Computed values

crystal	space group	case	theory	remark	result	experiment
HfSSe	-	neutral selenium on the hafnium site (next to 2 S and 4 Se) in a sheet, cell size N_atoms = 36	LDA	-	electron affinity 5.25 eV	-
HgZn₃Se₂Te₂	P3m1	phosphorus substitutional on selenium (next to 4 Zn), 1 in every 8 substituted	LDA	doubtful: it includes the strain energy of another functional's geometry	substitution energy 1.15 eV	-
wolframite-type nickel molybdate	-	manganese substitutional on nickel, 1 in every 4 substituted	HSE06	not the ground state	calculated widest gap near the Fermi level 2.269 eV; calculated gap between filled and empty levels 2.269 eV; net spin moment of the cell 11 μB; largest spin moment on one atom 4.289 μB	undoped NiMoO4 (P2/c): band gap 1.7 eV (polycrystal, 295 K, optical reflectance edge)
BaSrMg2Bi4	I4mm	(100) surface, 6.9 Å film	r2SCAN	-	work function 3.94 eV	-
Mg₂Ga	P6̄2m	lead substitutional on magnesium (13-fold site), 1 in every 18 substituted	HSE03	doubtful	density of states within about 0.4 eV of the Fermi level 0.303 states/eV per atom	-
Sc₃Ru₂Co	P4/mmm	(110) surface plane, 8.9 Å slab	HSE06	-	work function 3.92 eV	-
Cs₄H₂FBr	Pmmm	-	HSE06	-	mean distance from F to its 6 nearest neighbours 3.148 Å	-
Au₂AgAlTe₄	I4̄2m	-	MS-B86bl	-	density of states within about 0.4 eV of the Fermi level 0.525 states/eV per atom	-